DFT results

At the MACE-MPA-0 (machine-learned potential) level, TaTiO4 (P21/c) shows a volume per atom of 10.5 Å³/atom. At the DFT-PBEsol level, Y2ScGaAlN5 (Cm) (-0.75% uniaxial strain along [100]) shows a volume per atom of 11.7 Å³/atom. In the lab, RuNb (P4/mmm) at ambient pressure shows a volume of 15.88 Å³/atom (diffraction). According to DFT-PBE, RuNb (P4/mmm) (at 3 GPa) has a volume per atom of 15.8 Å³/atom. At the DFT-PBE level, Ti2Zr3Hf3O16 (C2) ((010) biaxial strain, ε = +0.5%) shows a volume per atom of 11.3 Å³/atom. According to DFT-PBEsol, GaInN2 (R3m) (at 1 GPa) has a volume per atom of 13.3 Å³/atom. According to rigid-ion Morse (force field), GeSi3O8 (C2/m) ((100) biaxial strain, ε = +1%) has a volume per atom of 8.7 Å³/atom. In the lab, Pt2MoSi3 (Pmc21) shows a volume of 14.57 Å³/atom (293 K, diffraction). At the PET-OMAD-S (machine-learned potential) level, Pt2MoSi3 (Pmc2_1) shows a volume per atom of 14.5 Å³/atom. At the DFT-PBEsol level, Fe2Ga (Cmmm) shows a volume per atom of 11.8 Å³/atom. At the PET-MAD-S 1.6+D3(BJ) (machine-learned potential) level, 1T-HfS2 (P-3m1) (+0.8% biaxial strain in the (0001) plane) shows a volume per atom of 22.6 Å³/atom. According to DFT-PBE, NiTaSi (F-43m) has a volume per atom of 15.2 Å³/atom. According to MACE-MPA-0+D3(BJ) (machine-learned potential), SiGeO4 (Pmn2_1) has a volume per atom of 8.7 Å³/atom. At the PET-OMat-S (machine-learned potential) level, CoCdO2 (R-3m) ((0001) biaxial strain, ε = +3.6%) shows a volume per atom of 12.1 Å³/atom. According to DFT-PBE, B2 AuMn has a volume per atom of 16.5 Å³/atom. At the DFT-PBE level, CoCr2P3 (Pm) shows a volume per atom of 12.0 Å³/atom. At the DFT-PBEsol level, GaAgCaSb2 (P3m1) ((0001) biaxial strain, ε = -1%) shows a volume per atom of 25.8 Å³/atom. According to MACE-MPA-0 (machine-learned potential), BiTaK2O6 (P4/mmm) has a volume per atom of 14.3 Å³/atom. At the GFN1-xTB (tight binding) level, Mo2WS6 (Cm) (-1.5% axial strain in the [010] direction) (remark: doubtful: it relaxed to a cell whose proportions differ from the given one's by over 8%) shows a volume per atom of 17.2 Å³/atom. According to SevenNet-l3i5 (machine-learned potential), ZrAl2BaO6 (R32) (at 4 GPa) has a volume per atom of 10.9 Å³/atom. According to PET-OMat-S (machine-learned potential), Ni3Pd3GeSi2 (P-6) ((0001) biaxial strain, ε = +2.4%) has a volume per atom of 13.2 Å³/atom. When FeF2 (P42/mnm) is measured, the volume is 12.16 Å³/atom (diffraction). At the MACE-MPA-0 (machine-learned potential) level, rutile iron difluoride (P4_2/mnm) shows a volume per atom of 12.9 Å³/atom. At the DFT-PBEsol level, TiCrC2 (R-3m) (+1.6% biaxial strain in the (11-20) plane) shows a volume per atom of 9.1 Å³/atom. At the DFT-PBE level, Al3SnTiZr3 (Pm) shows a volume per atom of 19.4 Å³/atom. At the DFT-r2SCAN level, SnHfSr2O6 (I4/m) (at 6 GPa) shows a volume per atom of 13.0 Å³/atom. In the lab, CaCl2 (Pnnm) shows a volume of 28.09 Å³/atom (diffraction). According to MACE-MPA-0+D3(BJ) (machine-learned potential), CaCl2 (R-3m) has a volume per atom of 26.9 Å³/atom. At the SevenNet-l3i5 (machine-learned potential) level, MgBaOSe (Pm) shows a volume per atom of 24.2 Å³/atom. As measured, unstrained FeNi (P4/mmm) has a volume of 11.49 Å³/atom (diffraction). According to PET-OMat-S (machine-learned potential), FeNi (P4/nmm) ((110) biaxial strain, ε = -2%) has a volume per atom of 11.1 Å³/atom. According to MACE-MPA-0 (machine-learned potential), WHf4Si5 (R-3m) has a volume per atom of 18.3 Å³/atom. In the lab, In (I4/mmm) shows a volume of 26.02 Å³/atom (diffraction). According to DFT-PBEsol, In (indium metal) (R-3m) has a volume per atom of 25.6 Å³/atom. At the DFT-PBEsol level, AlSc2N3 (P-3m1) shows a volume per atom of 10.2 Å³/atom. According to PET-OMat-S (machine-learned potential), Mn2Sr2SiGe (Pmm2) has a volume per atom of 25.4 Å³/atom. At the EAM (force field) level, Al5Ag2Co (P-3m1) (+1.6% axial strain in the [0001] direction) (remark: doubtful: it relaxed to a cell whose proportions differ from the given one's by over 8%) shows a volume per atom of 16.2 Å³/atom. According to rVV10, IrOsSe4 (P2/m) has a volume per atom of 21.2 Å³/atom.